Q: What does SCAN give for chalcopyrite InCuTe2?
A: The E_f is -0.30 eV per atom.
Experimentally, it has a formation enthalpy of -107.1 kJ/mol.

Task: estimate the PBE+U result for phenacite-type MoLi2O4.
Answer: static relative permittivity 5.6
When it is measured, the static permittivity is 5.5 (ceramic, at microwave frequency).

Task: estimate the rVV10 result for C14 Cr2Ti.
Answer: bulk modulus B 199 GPa
Experimentally, Cr2Ti (P63/mmc) has a bulk modulus of 159 GPa (C14).

Q: What does evGW0 give for zinc-blende BeSe (structure relaxed at the r²SCAN level)?
A: The calculated band gap Eg is 4.39 eV.
Experiment gives it a band gap of 4.3 eV (adamantine, 300 K).

Task: estimate the DFT (r2SCAN) result for LiI (space group Fm-3m, #225).
Answer: E_f -1.37 eV per atom
Experiment gives it a formation enthalpy of -64.8 kcal/mol (single crystal, 298 K).

Q: What does RPBE, under hydrostatic pressure give for TbPO4 (space group I41/amd)?
A: The bulk modulus B is 110 GPa.

Task: estimate the PBE0 result for In2BP3O12 (space group P6_3/m, #176).
Answer: a 8.253 Å and length of lattice vector c 7.816 Å
Experiment gives it a = 8.17, c = 7.737 Å (293 K, diffraction).

Task: estimate the G0W0@HSE06 result for RbSb (space group P2_12_12_1, #19) (r2SCAN+rVV10 optimized structure).
Answer: calculated band gap Eg 1.56 eV
In the lab, RbSb (P212121) shows a band gap of 0.88 eV.

Task: estimate the G0W0@r²SCAN result for Cs2TeI6 (space group Fm-3m, #225) (r2SCAN+rVV10 optimized structure).
Answer: calculated band gap Eg 2.22 eV
Measurements on it find an optical gap of 1.59 eV (UV-vis reflectance).

Q: What does r²SCAN+D4 give for gamma-AlTi (space group P4/mmm, #123)?
A: The E_f is -0.45 eV per atom.
Experimentally, it has a formation enthalpy of -72.7 kJ/mol.

Task: estimate the r²SCANh result for MnPb2O4 (space group P-42_1c, #114).
Answer: E_f -1.56 eV per atom

Task: estimate the PBE+D3 result for CuRb2Cl4 (space group Cmce, #64).
Answer: elastic constant C33 26.4 GPa, elastic constant C44 12.9 GPa and elastic constant C66 4.3 GPa

Q: What does hybrid DFT (HSE06) give for B1 KCl?
A: The bulk modulus B is 17 GPa.
Experiment gives it a bulk modulus of 17 GPa (sylvite, 298 K).

Q: What does revPBE+D3 give for half-Heusler BiPtLu (space group F-43m, #216)?
A: The E_f is -0.92 eV per atom.

Q: What does revTPSS give for barite-type CrBaO4?
A: The a is 9.120 Å, the lattice constant b is 5.526 Å and the length of lattice vector c is 7.349 Å.
Experimentally, it has a = 9.103, b = 5.526, c = 7.337 Å (diffraction, on the paper's own axes).

Task: estimate the r²SCAN0 result for fcc Ni.
Answer: volume per atom 12.0 A^3/atom
Measurements on Ni (Fm-3m) find a volume of 10.94 Å³/atom (293 K, diffraction).

Task: estimate the r²SCAN+D3 result for L12 Rh3Zr.
Answer: isotropic shear modulus 126 GPa, isotropic Young's modulus 322 GPa, isotropic Poisson ratio ν 0.275, elastic constant C11 358 GPa, elastic constant C12 179 GPa and elastic constant C13 179 GPa

Task: estimate the hybrid DFT (HSE06) result for HgTlCl3 (space group Pnma, #62).
Answer: calculated smallest direct band-gap energy Eg,dir 4.11 eV
Measurements on it find a band gap of 2.74 eV (single crystal, 292 K, optical absorption edge).

Task: estimate the PET-OMATPES (a learned potential that was trained on r²SCAN), at its own relaxed structure and not DFT's result for rock-salt NiO.
Answer: E_f -1.08 eV per atom
In experiments on it, the formation enthalpy is -239.7 kJ/mol (298 K, Kubaschewski thermochemical tables).

Task: estimate the BEEF-vdW result for CrF2 (space group P2_1/c, #14).
Answer: volume per atom 14.2 A^3/atom
Experimentally, CrF2 (P21/c) has a volume of 12.96 Å³/atom (diffraction).

Task: estimate the hybrid DFT (HSE06) result for CdYCsSe3 (space group Cmcm, #63).
Answer: E_f -1.55 eV per atom

Task: estimate the PBE0 result for antiferroelectric KCN.
Answer: isotropic shear modulus 5.86 GPa, isotropic Young's modulus 15.7 GPa and isotropic Poisson ratio ν 0.335

Q: What does DFT (PBEsol) give for FeBaSi4O10 (space group P4/ncc, #130)?
A: The calculated smallest direct band-gap energy Eg,dir is 1.12 eV.

Q: What does DFT (LDA) give for NaB3O5 (space group P21/c)?
A: The E_f is -2.66 eV per atom.
Measurements on it find a formation enthalpy of -2299.1 kJ/mol (monoclinic, 298 K).